Calculated properties

Within r²SCAN+rVV10, WTiLa2S6 (P21/m) is found to have a formation energy per atom of -1.82 eV/atom. AuScSi (F-43m) was studied in r2SCAN meta-GGA, where its V/N equals 19.4 Å^3/atom. In experiments on AuScSi (P-6m2), the volume is 17.42 Å³/atom (diffraction). Within B3LYP, TaNSe (Pmmn) is found to have a magnetic moment of 0.00 μB per atom. Within r2SCAN meta-GGA, VNbC2 (R-3m) is found to have a V/N of 10.1 Å^3/atom. Within r2SCAN meta-GGA, Sr9Ni3O14 (Pmmm) is found to have a modulus of elasticity in shear of 61 GPa and a tensile modulus of 156 GPa. Within r2SCAN meta-GGA, Co2Ba2O5 (I41/amd) is found to have a stabilization energy of the best altermagnetic state over the best non-altermagnetic state of -24.5 meV per magnetic atom. Within r²SCAN+rVV10, AlZn2AgTe4 (I-42m) is found to have a V/N of 29.2 Å^3/atom. Within r²SCAN+rVV10, Cr2SiBi (P4/nmm) is found to have a mass density of 7.96 g/cm^3, an energy relative to the most stable decomposition products of 248 meV/atom, a cohesive energy per atom of 3.63 eV/atom and an electronic DOS g(E_F) of 0.54 per eV per atom.